DFT-r2SCAN predicts that substitutional phosphorus on the selenium site (site 2 of 3) in ordered ZnS0.4Se0.6 (Cm, monoclinic) (1-in-9 replacement) has a computed maximum bandgap in the neighbourhood of the Fermi energy of 1.829 eV and a computed ε(lowest unoccupied) − ε(highest occupied) of 0.000 eV. When ZnS0.4Se0.6 (alloy, F-43m) is measured, the band gap is 2.83 eV (film, optical transmittance).
r²SCAN+rVV10 gives substitutional antimony on the selenium site (site 1 of 3) in ordered InSe0.75S0.25 (Imm2, orthorhombic) (1-in-12 replacement) a computed maximum bandgap in the neighbourhood of the Fermi energy of 0.468 eV and a computed ε(lowest unoccupied) − ε(highest occupied) of 0.000 eV.
N12 predicts that a neutral germanium-on-tin antisite defect in SnGeSi4 (I-4m2, tetragonal) (30-atom supercell) has a computed maximum bandgap in the neighbourhood of the Fermi energy of 0.474 eV and a computed ε(lowest unoccupied) − ε(highest occupied) of 0.474 eV.
HISS predicts that ordered Mg0.4Zn0.6S0.8Te0.2 (Cm, monoclinic) has a computed maximum bandgap in the neighbourhood of the Fermi energy of 1.506 eV and a computed ε(lowest unoccupied) − ε(highest occupied) of 1.506 eV.
DFT-HSE06 predicts that a neutral K vacancy (site 2 of 2) in K2SnTeO6 (R3) (40-atom cell) has a computed maximum bandgap in the neighbourhood of the Fermi energy of 4.049 eV, a computed ε(lowest unoccupied) − ε(highest occupied) of 0.000 eV, a net spin magnetization integrated over the cell of 1 μB and a maximum local spin moment of 0.113 μB.
DFT-HSE06 predicts that a neutral N vacancy (site 1 of 2) in Ga5AlN2P4 (Cm) (36-atom cell) has a computed maximum bandgap in the neighbourhood of the Fermi energy of 0.639 eV and a computed ε(lowest unoccupied) − ε(highest occupied) of 0.000 eV.
DD-r²SCANH predicts that the neutral potassium vacancy in ordered Rb0.75K0.25H (Pm-3m, cubic) (32-atom supercell) has a computed maximum bandgap in the neighbourhood of the Fermi energy of 4.583 eV, a computed ε(lowest unoccupied) − ε(highest occupied) of 0.000 eV and a maximum local spin moment of 0.061 μB.
WC predicts that Hg2Zn6SeS7 (P1) (middle pair) has a computed maximum bandgap in the neighbourhood of the Fermi energy of 0.858 eV and a computed ε(lowest unoccupied) − ε(highest occupied) of 0.858 eV.
optB88-vdW predicts that substitutional selenium on the oxygen site (site 3 of 3) in ZrMo2O8 (C2/m, monoclinic) (1-in-48 replacement) has a computed maximum bandgap in the neighbourhood of the Fermi energy of 1.651 eV and a computed ε(lowest unoccupied) − ε(highest occupied) of 1.651 eV.
DD-PBE0 gives a neutral Pb vacancy in Sr3PbTe4 (P4/mmm) (32-atom cell) a computed maximum bandgap in the neighbourhood of the Fermi energy of 1.451 eV and a computed ε(lowest unoccupied) − ε(highest occupied) of 0.440 eV.
DFT-HSE06 predicts that substitutional barium on the cesium site in ordered Cs0.5Rb1.5CuP (Pm, monoclinic) (1-in-4 replacement) has a computed maximum bandgap in the neighbourhood of the Fermi energy of 1.658 eV and a computed ε(lowest unoccupied) − ε(highest occupied) of 0.000 eV.
DFT (LDA) predicts that InGa5P6 (R3, rhombohedral) has a computed maximum bandgap in the neighbourhood of the Fermi energy of 1.105 eV and a computed ε(lowest unoccupied) − ε(highest occupied) of 1.105 eV.
r²SCAN+D3(BJ)-ATM predicts that the neutral nitrogen vacancy (next to 6 Sc) in YSc4InN6 (P-3m1, trigonal) (36-atom supercell) has a computed maximum bandgap in the neighbourhood of the Fermi energy of 0.605 eV and a computed ε(lowest unoccupied) − ε(highest occupied) of 0.000 eV.
DFT (LDA) gives a sheet of Sr2CaI6 a computed maximum bandgap in the neighbourhood of the Fermi energy of 4.196 eV and a computed ε(lowest unoccupied) − ε(highest occupied) of 4.196 eV.
DFT-HSE06 predicts that Pb substituting for Sn in Cd2SnGeP4 (I-4) (1 in 4) has a computed maximum bandgap in the neighbourhood of the Fermi energy of 1.227 eV and a computed ε(lowest unoccupied) − ε(highest occupied) of 1.227 eV.
r²SCAN+D3(BJ) gives Ga substituting for Hg in MgCd2HgSe4 (I-42m) (1 in 5) a computed maximum bandgap in the neighbourhood of the Fermi energy of 1.175 eV and a computed ε(lowest unoccupied) − ε(highest occupied) of 0.000 eV.
DFT-HSE06 gives Te substituting for Al in chalcopyrite CuAlSe2 (I-42d) (1 in 8) (remark: doubtful: the run may have ended in a false, metastable or unconverged electronic or spin state) a computed maximum bandgap in the neighbourhood of the Fermi energy of 0.846 eV, a computed ε(lowest unoccupied) − ε(highest occupied) of 0.000 eV, a net spin magnetization integrated over the cell of 0.000 μB and a maximum local spin moment of 0.000 μB. Experiment gives undoped CuAlSe2 (I-42d) a band gap of 2.6 eV.
DFT (LDA) predicts that substitutional mercury on the thallium site in Tl3NbS4 (I-43m, cubic) (16.7% Hg doping) has a computed maximum bandgap in the neighbourhood of the Fermi energy of 0.752 eV and a computed ε(lowest unoccupied) − ε(highest occupied) of 0.000 eV. Experimentally, undoped Tl3NbS4 (I-43m) has an optical gap of 2.5 eV (optical transmittance edge).
DFT-HSE06 gives substitutional lead on the indium site in ordered CdIn1.5Al0.5O4 (R-3m, rhombohedral) (1-in-6 replacement) a computed maximum bandgap in the neighbourhood of the Fermi energy of 1.799 eV and a computed ε(lowest unoccupied) − ε(highest occupied) of 0.000 eV.
DFT-HSE06 gives Cu2HfTe3 (P-1, triclinic) a computed maximum bandgap in the neighbourhood of the Fermi energy of 0.589 eV and a computed ε(lowest unoccupied) − ε(highest occupied) of 0.589 eV.
DFT-HSE06 predicts that substitutional iodine on the sulfur site (site 2 of 3) in ordered PbS0.875Se0.125 (Cmmm, orthorhombic) (1-in-14 replacement) has a computed maximum bandgap in the neighbourhood of the Fermi energy of 0.743 eV and a computed ε(lowest unoccupied) − ε(highest occupied) of 0.000 eV.
DFT-HSE06 predicts that substitutional bismuth on the germanium site in BaSrGeSe4 (P21/m, monoclinic) (1-in-4 replacement) has a computed maximum bandgap in the neighbourhood of the Fermi energy of 1.227 eV, a computed ε(lowest unoccupied) − ε(highest occupied) of 0.670 eV, a net spin magnetization integrated over the cell of 1 μB and a maximum local spin moment of 0.214 μB.
r²SCAN+rVV10 gives a neutral Li interstitial in MnAt2 (C2/m) (36-atom cell) a computed maximum bandgap in the neighbourhood of the Fermi energy of 2.017 eV and a computed ε(lowest unoccupied) − ε(highest occupied) of 0.000 eV.
HSEsol gives substitutional lead on the germanium site (site 3 of 3) in K2Cu3Ge5O14 (P-1, triclinic) (1-in-5 replacement) (remark: doubtful) a computed maximum bandgap in the neighbourhood of the Fermi energy of 2.423 eV.
DFT (LDA) predicts that wurtzstannite Cu2ZnSiSe4 has a computed maximum bandgap in the neighbourhood of the Fermi energy of 0.389 eV and a computed ε(lowest unoccupied) − ε(highest occupied) of 0.389 eV. Experiment gives it a band gap of 2.2 eV (wurtz-stannite, indirect, E parallel to c, extrapolated to 0 K).
DFT-r2SCAN predicts that RbCaVCl6 (P312, trigonal) (remark: doubtful: the run may have ended in a false, metastable or unconverged electronic or spin state) has a computed maximum bandgap in the neighbourhood of the Fermi energy of 2.291 eV and a computed ε(lowest unoccupied) − ε(highest occupied) of 0.000 eV.
r²SCAN0 gives a neutral Cd interstitial in Cd3SSe2 (P63mc) (48-atom cell) (remark: doubtful: the run may have ended in a false, metastable or unconverged electronic or spin state) a computed maximum bandgap in the neighbourhood of the Fermi energy of 0.536 eV, a computed ε(lowest unoccupied) − ε(highest occupied) of 0.000 eV, a net spin magnetization integrated over the cell of 0.500 μB and a maximum local spin moment of 0.130 μB.
DFT-HSE06 gives tetragonal Ag2HgI4 a computed maximum bandgap in the neighbourhood of the Fermi energy of 2.248 eV and a computed ε(lowest unoccupied) − ε(highest occupied) of 2.248 eV. Measurements on Ag2HgI4 (I-4) find a band gap of 2.45 eV (nanostructure, diffuse reflectance).
HSE03 predicts that substitutional tantalum on the tungsten site in Na2WO4 (I41/amd, tetragonal) (1-in-4 replacement) has a computed maximum bandgap in the neighbourhood of the Fermi energy of 5.293 eV, a computed ε(lowest unoccupied) − ε(highest occupied) of 0.323 eV, a net spin magnetization integrated over the cell of 1 μB and a maximum local spin moment of 0.234 μB.
PBE0-1/3 gives Cl substituting for F (site 1 of 3) in Na3ScF6 (P21/c) (1 in 24) a computed maximum bandgap in the neighbourhood of the Fermi energy of 9.328 eV and a computed ε(lowest unoccupied) − ε(highest occupied) of 9.328 eV.
DD-RSH-CAM gives substitutional tin on the vanadium site in LiVSe2 (R3m, rhombohedral) (1-in-7 replacement) a computed maximum bandgap in the neighbourhood of the Fermi energy of 0.461 eV, a computed ε(lowest unoccupied) − ε(highest occupied) of 0.301 eV, a net spin magnetization integrated over the cell of 11 μB and a maximum local spin moment of 2.038 μB.
AM05 gives Rb2SiAs2 (Ibam, orthorhombic) a computed maximum bandgap in the neighbourhood of the Fermi energy of 1.022 eV and a computed ε(lowest unoccupied) − ε(highest occupied) of 1.022 eV.